KMgNiF7 (Imma) was studied in r2SCAN, where its volume per atom equals 13.5 Å3/atom.

CsGe2 (P63/mmc) was studied in r2SCAN, where its volume per atom equals 31.4 Å3/atom.

Ba4Ta2O9 (P-3m1, No. 164) was studied in HSE06, where its volume per atom equals 16.8 Å3/atom. When Ba4Ta2O9 (P63/m) is measured, the volume is 17.83 Å³/atom (diffraction).

Y2C12Te3 (P-3, No. 147) was studied in r2SCAN+rVV10, where its volume per atom equals 16.5 Å3/atom.